{"formula": "ordered W0.5Mo0.5SSe", "sg": "P-3m1", "case": "+1% [1-100] uniaxial strain", "xc": "GFN1-xTB (tight binding)", "remark": "doubtful: it relaxed to a cell whose proportions differ from the given one's by over 8%", "hole mass (harmonic mean over directions) [m_e]": 0.946, "energy relative to the unstrained cell [meV/atom]": 0.885, "uniaxial stress, positive in tension [GPa]": 1.524}
{"formula": "YGaAlN3", "sg": "Cm", "xc": "r2SCAN meta-GGA", "remark": "doubtful: it includes the strain energy of another functional's geometry", "energy relative to the Cc order [meV/atom]": 4.053}
{"formula": "rock-salt GaN", "sg": "Fm-3m", "xc": "DFT-LDA", "volume [Å³/atom]": 9.3, "experiment": "GaN (P63mc): volume = 11.52 Å³/atom (diffraction)"}
{"formula": "TaNbO5", "sg": "C2/m", "case": "+2% [010] uniaxial strain", "xc": "DFT (PBE)", "lattice constant a [Å]": 13.71, "lattice constant b [Å]": 7.926, "lattice constant c [Å]": 3.852, "density [g/cm³]": 5.853, "mean distance to the nearest neighbour [Å]": 1.953, "shortest distance from Nb to its first shell of neighbours [Å]": 1.911}